DFT results

Crystal & Space group & System & Theory & Remark & Result & expt. \\
\hline
tetragonal Sr3HfRuO7 & I4mm & - & DFT (PBE) & doubtful & density of states N(E) averaged over approximately E_F ± 0.4 eV 0.236 states/eV per atom & - \\
rutile MgF2 & - & - & DFT (PBEsol) & without LO-TO splitting & ω_max(Γ) 500 1/cm & highest zone-centre phonon = 515 cm⁻¹ (polarized Raman scattering at room temperature) \\
tetragonal CeAgCuGe2 & I-4m2 & ε_biax = -1% in the (001) plane & DFT (PBE) & - & strain along the (001) plane normal 0.991 % & - \\
hexagonal HfVS4 & P-6m2 & nonmagnetic calculation & PBE+D3(BJ) & - & density of states N(E) averaged over approximately E_F ± 0.4 eV 0.508 states/eV per atom; relative energy vs. FM start 52.26 meV per V atom & - \\
orthorhombic In4PAs3 & Pmm2 & - & MACE-MPA-0+D3(BJ) (machine-learned potential) & - & ΔH_f -0.18 eV per atom & - \\
orthorhombic Ti3MoN2 & Imm2 & ε_biax = -2% in the (100) plane & DFT (PBEsol) & - & theoretical VBM–CBM gap 0.00 eV & - \\
trigonal MgZnO2 & P3m1 & biaxially strained by -3% in the (10-10) plane, cell otherwise fixed & DFT (r2SCAN) & - & wavenumber of the lowest-lying optical phonon at the Brillouin zone centre (negative if imaginary) 89.39 1/cm; average electronic part of the relative permittivity 3.659; zero-frequency electronic refractive index (directional average) 1.913 & - \\
hexagonal TaMoS4 & P-6m2 & ε_biax = +1% in the (0001) plane & PBE+D3(BJ) & - & strain along the (0001) plane normal -0.236 % & - \\